InTaO4 (space group Cmcm), -2.4% biaxial strain in the (001) plane by AM05 => calculated E_gap 3.03 eV
V2Nb7 (space group C2/m, monoclinic), under 2 GPa pressure by DFT (LDA) => calculated E_gap 0.00 eV
V2WRe2 (space group R-3m) by DFT (r2SCAN) => calculated E_gap 0.00 eV
In2SnI4 (space group C2/m, monoclinic) by hybrid DFT (HSE06) => calculated E_gap 1.89 eV
Ga6S2OSe6 (space group Imm2) by GW (G0W0@r2SCAN) => calculated E_gap 3.09 eV
Ca3SiO (space group Imma), -0.5% uniaxial strain along [010] by hybrid DFT (HSE06) => calculated E_gap 0.58 eV [expt.: unstrained Ca3SiO (Imma): band gap 0.87 eV (powder, diffuse reflectance)]
ordered Cd0.75Hg0.25Te (space group Pmm2, orthorhombic) by evGW0@r2SCAN => calculated E_gap 1.02 eV [expt.: Cd0.75Hg0.25Te (alloy, F-43m): optical gap 1.15 eV (film, electrodeposited as x = 0.72, annealed at 300 C with Hg loss, optical absorption)]
I2Br (space group C2, monoclinic), [100] axis strained uniaxially by -1% by DD-r2SCANH (remark: doubtful: differences from other cells or methods may come from unequal k-meshes, smearings or other settings) => calculated E_gap 2.17 eV
CsBH2F2 (space group P-4m2, tetragonal), Pmm2 atomic arrangement with 0% mixed pairs by hybrid DFT (HSE06) => calculated E_gap 6.84 eV
Sc6Zr3SO2 (space group C2/m), +6.75% shear strain between [001] and [010] by DFT (PBEsol) => calculated E_gap 0.00 eV
AuAgS4 (space group P2/c, monoclinic), under biaxial strain of +2% in the (001) plane by DFT (PBEsol) => calculated E_gap 0.25 eV
Sr3SiO (space group Pnma, orthorhombic) by r2SCANh => calculated E_gap 0.98 eV [expt.: optical gap 0.84 eV (from a Tauc plot for a direct gap, at room temperature, by diffuse reflectance, on a pressed powder)]
TaSn2Se6 (space group C2/m) by HSE06+D3(BJ) => calculated E_gap 0.00 eV
ordered ScBiTe0.5Se0.5 (space group P4mm, tetragonal), +2% (100) biaxial strain, out-of-plane dimension fixed by MS1 => calculated E_gap 0.00 eV
PtNO2F6 (space group Cmmm, orthorhombic), +1.6% [010] uniaxial strain, lateral dimensions fixed by DFT (LDA) => calculated E_gap 0.00 eV
TaSn2S6 (space group R-3, rhombohedral), shear strain of +2.25% between the [11-20] and [0001] directions by hybrid DFT (HSE06) => calculated E_gap 0.00 eV
AsAlNSb (space group P3m1, trigonal) by r2SCAN+D3(BJ) (remark: doubtful: the gap is so narrow that the bands may be crossed or inverted) => calculated E_gap 0.04 eV
CuAgB2S4 (space group I-4, tetragonal) by HSE12 => calculated E_gap 3.24 eV
Mg6MnAs2 (space group P-62m), +1.5% uniaxial strain along [0001] by DFT (PBEsol) => calculated E_gap 0.00 eV
Ba2ZrGeO6 (space group P4/mmm, tetragonal) by GW (G0W0@HSE06) => calculated E_gap 5.41 eV
Ag3CuS2 (space group I4_1/a, tetragonal), under biaxial strain of -0.8% in the (001) plane by mTASK => calculated E_gap 1.68 eV [expt.: Ag3CuS2 (I41/amd): optical gap 1.05 eV (at room temperature, by diffuse reflectance, on a powder)]
Ti4PdPtNi2Si4 (space group Pm, monoclinic) by HSE03 => calculated E_gap 0.85 eV
Zr2PtNi3Si4 (space group P-4m2, tetragonal) by hybrid DFT (HSE06) => calculated E_gap 0.00 eV
scheelite-type YVO4, under biaxial strain of -1.2% in the (100) plane by RS-DDH => calculated E_gap 4.78 eV [expt.: unstrained YVO4 (I41/amd): band gap 3.5 eV (host of activated phosphor)]